First-principles data

## 2MC-Sb5O7I
BLYP results
remark: it relaxed far from the starting structure
E_form: -1.2 eV atom⁻¹

## B11 TiAu (space group P4/nmm)
revTPSS results
E_form: -0.4 eV atom⁻¹

## zinc-blende GaP (space group F-43m)
r²SCAN0 results
theoretical E_g (direct): 3.82 eV
observed: smallest direct gap 2.9 eV (300 K)

## rock-salt CsH
revTPSS results
E_form: -0.2 eV atom⁻¹
observed: formation enthalpy -11.92 kcal/mol (298 K, reaction calorimetry with HCl)

## MgCu2 Laves phase
BLYP results
average volume per atom: 15 Å3/atom
observed: volume 14.42 Å³/atom (diffraction)

## σ-Ta2Al (space group P42/mnm)
hybrid DFT (HSE06) results
unit-cell parameter a: 9.914 Å
unit-cell edge length c: 5.189 Å
observed: a = 9.828, c = 5.232 Å (Nb2Al type)

## rock-salt CaTe (space group Fm-3m)
RPBE results
E_form: -1.6 eV atom⁻¹
observed: formation enthalpy -263.6 kJ/mol, or -1.366 eV/atom (B1, 298.15 K)

## orthorhombic SrPbO3 (space group Pnma)
DFT (PBEsol) results
E_form: -1.8 eV atom⁻¹
observed: formation enthalpy -949.4 kJ/mol (powder, 298.15 K, isoperibol solution calorimetry in 6M HCl)